Eu-Ga compound EuGa₄ (No. 139), (001) biaxial strain, ε = +1.5% / PBE / magnetization M: 1.37 μB/atom [measured: unstrained EuGa4 (I4/mmm): saturation moment per atom 1.38 μB (single crystal, in a saturating field, saturation magnetization)]
CoAl (P-6m2) / PBE / magnetization M: 0.33 μB/atom
L12-ordered NiPd₃ / r2SCAN (remark: doubtful) / magnetization M: 0.53 μB/atom
RbCuMnS₂ (rubidium copper manganese sulfide) (No. 119), (100) biaxial strain, ε = -1% / PBEsol / magnetization M: 0.00 μB/atom
EuFeTi₂O₆ (europium iron titanium oxide) (No. 225), at 12 GPa / PBEsol / magnetization M: 1.03 μB/atom
MnFeP2 (Pmc21) / PBEsol / magnetization M: 0.24 μB/atom
La₂RuInO₆ (lanthanum ruthenium indium oxide) (No. 87) / PBEsol / magnetization M: 0.10 μB/atom
tetrataenite (NiFe), (001) biaxial strain, ε = +0.5% / WC / magnetization M: 1.63 μB/atom [measured: unstrained Fe0.5Ni0.5 (alloy, Fm-3m): saturation moment per atom 1.65 μB (magnetisation)]
CdMnS₂ (cadmium manganese sulfide) (No. 8) / HSE06 / magnetization M: 0.00 μB/atom
Mn-Zn-Al compound Mn₂ZnAl (No. 123) / PBEsol / magnetization M: 1.25 μB/atom
CoNiO₂ (cobalt nickel oxide) (No. 10), (001) biaxial strain, ε = +2.4% / PBEsol / magnetization M: 0.00 μB/atom
Ni₂P₂S₃Se₃ (No. 146) / LDA / magnetization M: 0.00 μB/atom